{"formula": "TbAg2Si2", "sg": "I4/mmm, no. 139", "experiment": "a = 4.13, c = 10.722 Å (diffraction)", "xc": "DFT (PBEsol)", "a-axis length [angstrom]": 4.102, "lattice parameter c [angstrom]": 10.65, "crystal density [g/cc]": 7.983, "average nearest-neighbor distance [angstrom]": 2.559, "minimum distance between any two atoms [angstrom]": 2.284}
{"formula": "NbTi5Si6", "sg": "Immm", "case": "Ge substituting for Si (site 1 of 3), 1 in 12", "xc": "r2SCAN meta-GGA", "a-axis length [angstrom]": 3.596, "unit-cell parameter b [angstrom]": 4.336, "lattice parameter c [angstrom]": 22.76, "mean distance between the dopant and its 12 nearest neighbours [angstrom]": 2.788, "volume change per atom [%]": 0.971}
{"formula": "KFeF3", "sg": "Pm-3m", "experiment": "a = 4.12 Å (perovskite)", "xc": "r2SCAN meta-GGA", "a-axis length [angstrom]": 4.090}
{"formula": "Mg6In2N", "sg": "P4/mmm, no. 123", "xc": "r2SCAN meta-GGA", "a-axis length [angstrom]": 4.413, "lattice parameter c [angstrom]": 8.798}
{"formula": "Cr5B6", "sg": "Cmmm", "case": "Mn substituting for Cr (site 2 of 3), 1 in 20", "xc": "DFT (PBEsol)", "a-axis length [angstrom]": 2.911, "unit-cell parameter b [angstrom]": 20.69, "lattice parameter c [angstrom]": 2.883, "mean distance between the dopant and its 7 nearest neighbours [angstrom]": 2.134, "volume change per atom [%]": -0.122}
{"formula": "barium disilicide (BaSi2)", "sg": "P4_332, no. 212", "experiment": "a = 6.715 Å (SrSi2 type); BaSi2 (orthorhombic BaSi2 type, Pnma): density 3.54 g/cm³", "xc": "HSE06 hybrid DFT", "a-axis length [angstrom]": 6.711, "crystal density [g/cc]": 4.252, "average nearest-neighbor distance [angstrom]": 2.754, "mean bond length at the Si site for 3-fold coordination [angstrom]": 2.442}
{"formula": "Ba2HfMoO6", "sg": "Fm-3m, no. 225", "xc": "r2SCAN meta-GGA", "a-axis length [angstrom]": 8.243}
{"formula": "ordered Si0.5Sn0.5", "sg": "I-4m2, no. 119", "xc": "r2SCAN meta-GGA", "a-axis length [angstrom]": 4.233, "lattice parameter c [angstrom]": 30.22}
{"formula": "As8Se3", "sg": "R-3m, no. 166", "case": "Cl replacing Se (6-fold site), 1 of 12 replaced", "xc": "rVV10", "a-axis length [angstrom]": 3.861, "lattice parameter c [angstrom]": 61.42, "mean distance between the dopant and its 6 nearest neighbours [angstrom]": 2.929, "volume change per atom [%]": 0.463}
{"formula": "aluminum tetraoxycarbide (Al4CO4)", "sg": "Cmc2_1, no. 36", "case": "As replacing C, 1 of 6 replaced", "xc": "r2SCAN meta-GGA", "a-axis length [angstrom]": 5.819, "unit-cell parameter b [angstrom]": 8.610, "lattice parameter c [angstrom]": 9.255, "mean distance between the dopant and its 4 nearest neighbours [angstrom]": 2.320, "volume change per atom [%]": 4.062}
{"formula": "Ba2Zn2AsSbF2", "sg": "P4mm, no. 99", "xc": "r2SCAN meta-GGA", "a-axis length [angstrom]": 4.335, "lattice parameter c [angstrom]": 9.711}
{"formula": "CsCeS2", "sg": "R-3m", "experiment": "a = 4.262, c = 23.99 Å (α-NaFeO2 type, X-ray diffraction)", "xc": "DFT (PBEsol)", "a-axis length [angstrom]": 4.180, "lattice parameter c [angstrom]": 23.81}
{"formula": "NiV2Se6", "sg": "C2/m", "case": "S substituting for Se (site 2 of 3), 1 in 18", "xc": "r2SCAN+D3(BJ)", "a-axis length [angstrom]": 12.29, "unit-cell parameter b [angstrom]": 3.209, "lattice parameter c [angstrom]": 9.980, "mean distance between the dopant and its 3 nearest neighbours [angstrom]": 2.287, "volume change per atom [%]": -0.951}
{"formula": "Cd6SSe2Te3", "sg": "P-4m2, no. 115", "xc": "HSE06 hybrid DFT", "a-axis length [angstrom]": 4.469, "lattice parameter c [angstrom]": 18.87}
{"formula": "Pd5AuIn4", "sg": "P4/mmm, no. 123", "xc": "r2SCAN meta-GGA", "a-axis length [angstrom]": 3.292, "lattice parameter c [angstrom]": 15.84}
{"formula": "La2MoO6", "sg": "I4_1/acd, no. 142", "case": "Pb replacing Mo, 1 of 4 replaced", "xc": "DFT (PBEsol)", "a-axis length [angstrom]": 5.719, "lattice parameter c [angstrom]": 32.31, "mean distance between the dopant and its 4 nearest neighbours [angstrom]": 2.087, "volume change per atom [%]": 0.626}
{"formula": "FeGa", "sg": "R-3m, no. 166", "case": "Si replacing Ga (site 1 of 3), 1 of 13 replaced", "xc": "r2SCAN meta-GGA", "a-axis length [angstrom]": 12.42, "lattice parameter c [angstrom]": 7.666, "mean distance between the dopant and its 12 nearest neighbours [angstrom]": 2.488, "volume change per atom [%]": -1.193}
{"formula": "Sr2Au3AgAl4", "sg": "C222", "case": "Ga substituting for Al (site 3 of 3), 1 in 12", "xc": "r2SCAN meta-GGA", "a-axis length [angstrom]": 6.297, "unit-cell parameter b [angstrom]": 6.309, "lattice parameter c [angstrom]": 10.73, "mean distance between the dopant and its 5 nearest neighbours [angstrom]": 2.647, "volume change per atom [%]": 0.003}
{"formula": "La2Pd3RuGe4", "sg": "P-4m2, no. 115", "xc": "r2SCAN meta-GGA", "a-axis length [angstrom]": 4.302, "lattice parameter c [angstrom]": 10.35}
{"formula": "Ni3Zn4", "sg": "P6_3/m, no. 176", "case": "Al replacing Zn (next to 9 Ni and 3 Zn), 1 of 16 replaced", "xc": "r2SCAN meta-GGA", "a-axis length [angstrom]": 6.831, "lattice parameter c [angstrom]": 4.141, "mean distance between the dopant and its 12 nearest neighbours [angstrom]": 2.553, "volume change per atom [%]": 0.100}
{"formula": "CaNiSi2", "sg": "C2/c, no. 15", "xc": "r2SCAN meta-GGA", "a-axis length [angstrom]": 4.084, "unit-cell parameter b [angstrom]": 16.72, "lattice parameter c [angstrom]": 3.907}
{"formula": "ordered Ge0.75Si0.25", "sg": "Pm, no. 6", "case": "Ga replacing Ge (site 3 of 12), 1 of 24 replaced", "xc": "r2SCAN meta-GGA", "a-axis length [angstrom]": 6.848, "unit-cell parameter b [angstrom]": 3.954, "lattice parameter c [angstrom]": 13.03, "mean distance between the dopant and its 4 nearest neighbours [angstrom]": 2.411, "volume change per atom [%]": 0.058}
{"formula": "Nb5W2Mo5", "sg": "C2/m, no. 12", "case": "Ta replacing Nb (next to 6 Mo, 6 Nb and 2 W), 1 of 15 replaced", "xc": "r2SCAN meta-GGA", "a-axis length [angstrom]": 9.643, "unit-cell parameter b [angstrom]": 4.525, "lattice parameter c [angstrom]": 9.666, "mean distance between the dopant and its 14 nearest neighbours [angstrom]": 2.976, "volume change per atom [%]": -0.006}
{"formula": "InGaAsSb", "sg": "P3m1", "case": "Cd substituting for In, 1 in 9", "xc": "r2SCAN meta-GGA", "a-axis length [angstrom]": 4.310, "lattice parameter c [angstrom]": 7.111, "mean distance between the dopant and its 4 nearest neighbours [angstrom]": 2.680, "volume change per atom [%]": -0.307}
{"formula": "2H-TaSe2", "sg": "P63/mmc", "case": "N substituting for Se, 1 in 16", "xc": "r2SCAN+D3(BJ)", "a-axis length [angstrom]": 3.421, "lattice parameter c [angstrom]": 12.99, "mean distance between the dopant and its 3 nearest neighbours [angstrom]": 2.019, "volume change per atom [%]": -1.431}
{"formula": "Zr3Co4Ge4", "sg": "C2/m", "case": "Zn substituting for Co, 1 in 12", "xc": "r2SCAN meta-GGA", "a-axis length [angstrom]": 7.637, "unit-cell parameter b [angstrom]": 12.91, "lattice parameter c [angstrom]": 3.857, "mean distance between the dopant and its 10 nearest neighbours [angstrom]": 2.677, "volume change per atom [%]": 0.973}
{"formula": "RbAgS3", "case": "(001) film, about 10 Å thick (on the ordered crystal's own axes)", "xc": "DFT (PBEsol)", "a-axis length [angstrom]": 6.130, "unit-cell parameter b [angstrom]": 12.03, "average nearest-neighbor distance [angstrom]": 2.387, "separation of the outermost nuclei along the surface normal [angstrom]": 9.550}
{"formula": "Sc12ZnIn3", "sg": "P4/mmm, no. 123", "case": "Pb replacing In (site 2 of 2), 1 of 6 replaced", "xc": "r2SCAN meta-GGA", "a-axis length [angstrom]": 4.502, "lattice parameter c [angstrom]": 17.94, "mean distance between the dopant and its 12 nearest neighbours [angstrom]": 3.216, "volume change per atom [%]": 0.230}
{"formula": "Hf2CrIn", "sg": "P4/mmm, no. 123", "case": "Sn replacing In, 1 of 8 replaced", "xc": "r2SCAN meta-GGA", "a-axis length [angstrom]": 3.332, "lattice parameter c [angstrom]": 6.823, "mean distance between the dopant and its 14 nearest neighbours [angstrom]": 3.187, "volume change per atom [%]": -0.146}
{"formula": "Nb4W2RuCu", "sg": "R-3m, no. 166", "xc": "r2SCAN meta-GGA", "a-axis length [angstrom]": 4.505, "lattice parameter c [angstrom]": 22.13}
{"formula": "K2NaFeO3", "sg": "Cmme, no. 67", "case": "F replacing O (next to 1 Fe), 1 of 12 replaced", "xc": "HSE06 hybrid DFT", "a-axis length [angstrom]": 6.253, "unit-cell parameter b [angstrom]": 11.14, "lattice parameter c [angstrom]": 6.731, "average distance from the dopant site to its nearest neighbor [angstrom]": 2.258, "volume change per atom [%]": 2.415}
{"formula": "copper metasilicate (CuSiO3)", "sg": "Pmma, no. 51", "experiment": "a = 8.774, b = 2.833, c = 4.636 Å (orthorhombic, CuGeO3 type, powder, standard setting, X-ray diffraction, on the paper's own axes)", "xc": "r2SCAN+D3(BJ)", "remark": "not the ground state; doubtful", "a-axis length [angstrom]": 8.596}